[DFT-PBEsol] cadmium aluminum selenide in Cccm: calculated band gap = 0.00 eV [experiment: CdAl2Se4 (I-4): band gap = 2.95 eV (single crystal, 295 K, transmittance and reflectance)]
[hybrid DFT (HSE06)] InCu2Mg in P4/mmm: mean density of states in a window of roughly ±0.2 eV centred on E_F = 0.198 states/eV per atom, mean Fermi velocity ⟨v_F⟩ = 12.06 10⁵ m/s, modulus of rigidity (Hill average) = 33.35 GPa, Young's modulus (Voigt–Reuss–Hill average) = 87.71 GPa, C11 = 154.0 GPa, C12 = 13.53 GPa
[OFR2] GeSc2STe3 in R3m, under biaxial strain of +1% in the (0001) plane, other dimensions fixed: mean density of states in a window of roughly ±0.2 eV centred on E_F = 0.262 states/eV per atom
[hybrid DFT (HSE06)] Cs3Ag2Cl in P4/mmm: enthalpy of formation = -0.60 eV atom⁻¹
[WC] InZn2AgS4 in I-42m: average electron effective mass = 0.13 m₀
[HSE06+BSE] ordered Si0.5Ge0.5O2 in P2/c: RI at 589 nm (incl. excitons) = 1.919
[hybrid DFT (HSE06)] CoCa3C4 in C2/m: bulk modulus K = 71 GPa
[rMS-RPBEl] TiMg2GeSe6 in R3 (remark: doubtful: the gap is so narrow that the bands may be crossed or inverted): calculated direct band gap = 0.163 eV
[AK13] CaB2SiO6 in R-3, under biaxial strain of +1% in the (11-20) plane: calculated band gap = 7.15 eV
[MACE-MPA-0 (machine-learned potential)] CuYMgAsP in Cm: enthalpy of formation = -0.86 eV atom⁻¹
[hybrid DFT (HSE06)] Sn2In3 in P-3m1: enthalpy of formation = 0.08 eV atom⁻¹
[PET-MAD-S 1.6 (machine-learned potential)] SbSO in I4/mmm, +2% uniaxial strain along [110], other dimensions held: wavenumber of the lowest-lying optical phonon at the Brillouin zone centre (negative if imaginary) = -97.76 cm-1
[hybrid DFT (HSE06)] RuWV4 in Cmmm: calculated band gap = 0.00 eV
[DFT-PBEsol] MnCu2SiSe4 in I-42m, constrained to the Cu2CdSiSe4 lattice: max. atomic spin moment m_s = 4.242 μ_B
[SevenNet-l3i5 (machine-learned potential)] CdInNO in Pmc21, on the lattice of ZnInNO: wavenumber of the lowest-lying optical phonon at the Brillouin zone centre (negative if imaginary) = 34.69 cm-1
[PBEsol+SOC] InPtZrLi in F-43m, under biaxial strain of -1% in the (001) plane: calculated band gap = 1.06 eV